Calculated properties

* HfSi2N4 (#6): DFT (PBEsol) calculated band gap 2.4 eV
* rock-salt ZnO (Fm-3m), -1% biaxial strain in the (111) plane: DFT (PBE) average volume per atom 10 Å^3/atom; vs experimental value: unstrained ZnO (P63mc): volume = 11.90 Å³/atom (293 K, diffraction)
* CoPd3B4 (#6): r2SCAN meta-GGA DOS within ~0.2 eV of EF 0.397 states/eV per atom
* Hf2CaBaO6 (#121), external pressure of 1.5 GPa: PW91 average volume per atom 14 Å^3/atom
* beta-AlGaO3 (#12), +3% strain applied along the [010] axis: MACE-MPA-0+D3(BJ) (machine-learned potential) strain energy 7.501 meV/atom, uniaxial stress σ (positive in tension) 7.770 GPa
* Li5Cl4Br (#166): PET-OMat-S (machine-learned potential) ΔHf -1.9 eV/atom
* GaYN2 (#115): DFT (PBE) lowest optical-branch frequency at the BZ center (negative for an imaginary mode) 159.7 cm⁻¹
* CuNiHf2 (#38), under biaxial strain of +1% in the (001) plane: SCAN DOS within ~0.2 eV of EF 0.878 states/eV per atom, average Fermi velocity 2.404 10⁵ m/s
* YInGaN3 (Imm2): DFT (PBE) ρ_calc 6.906 g/cc, average nearest-neighbor distance 2.231 Å, cell length a 3.268 Å, unit-cell parameter b 4.797 Å, unit cell dimension c 9.676 Å, ⟨dNN⟩ (Ga site, 6-fold coordination) 2.263 Å
* SnPbO2Se (#107): DFT (PBE) calculated band gap 0.0 eV
* GeSiO4 (Cmmm), +1.2% uniaxial strain along [100]: DFT (PBEsol) (remark: without LO-TO splitting) highest-frequency Γ mode without LO–TO splitting 861 cm⁻¹
* ZrHfGe2Se8 (#21), external pressure of 2 GPa: CHGNet 0.3.0 (machine-learned potential) average volume per atom 24 Å^3/atom
* ZnPbSeTe (#69), external pressure of 6 GPa: revPBE average volume per atom 25 Å^3/atom
* Ga4TeSe2S (#156), under biaxial strain of -2.4% in the (0001) plane: PBE+D3(BJ) cell length a 3.721 Å, unit cell dimension c 16.13 Å, ρ_calc 5.120 g/cc, average nearest-neighbor distance 2.449 Å, min. S–1NN distance 2.383 Å, maximum first-shell S–neighbour separation r_max 2.383 Å
* YTlBr4 (Cmmm), +0.75% uniaxial strain along [001]: HSE06@PBE calculated minimum direct energy gap 3.969 eV
* PtSn2S3Se3 (#8), ε_biax = +2.4% in the (001) plane, all other strains zero: HSE06@PBE calculated band gap 1.6 eV